Computed values

| Crystal | Space group | Case | Theory | Volume [Å3/atom] | experimental value |
|---|---|---|---|---|---|
| La₂CH₂ | I4̄m2 | pressure: 4 GPa | LAK | 24 | - |
| vanadium molybdenum nickel silicide V₂MoNiSi₂ | R3m | - | PET-OMat-S (machine-learned potential) | 14 | - |
| InGa₃SeS₃ | P3m1 | uniaxial [0001] strain of -1% | PET-OMAD-S+D3(BJ) (machine-learned potential) | 22 | - |
| lead tin sulfide PbSnS₂ | R3̄m | - | LDA | 24 | - |
| rock-salt ZrC | Fm-3m | - | PET-OMat-S (machine-learned potential) | 13 | volume = 12.98 Å³/atom (298 K, diffraction) |
| TiO2 | P3121 | - | MACE-MPA-0 (machine-learned potential) | 20 | TiO2 (P42/mnm): volume = 10.39 Å³/atom (diffraction) |
| lead zirconium tantalum oxide Pb₂ZrTaO₆ | P4/mmm | - | WC | 14 | - |
| intermetallic Tl₃Al | P6̄m2 | - | PW91 | 28 | - |
| magnesium zinc oxide MgZnO₂ | R3m | +1.2% (0001) biaxial strain | RPBE | 13 | - |
| cadmium chloride CdCl₂ | P4̄m2 | - | PET-OMAD-S+D3(BJ) (machine-learned potential) | 27 | CdCl2 (R-3m): volume = 24.94 Å³/atom (diffraction) |
| TiSiC₂ | P3m1 | - | SevenNet-l3i5 (machine-learned potential) | 12 | - |
| CdSSe₄ | Pmn2₁ | uniaxial [100] strain of +1.6% | MACE-MPA-0+D3(BJ) (machine-learned potential) | 31 | - |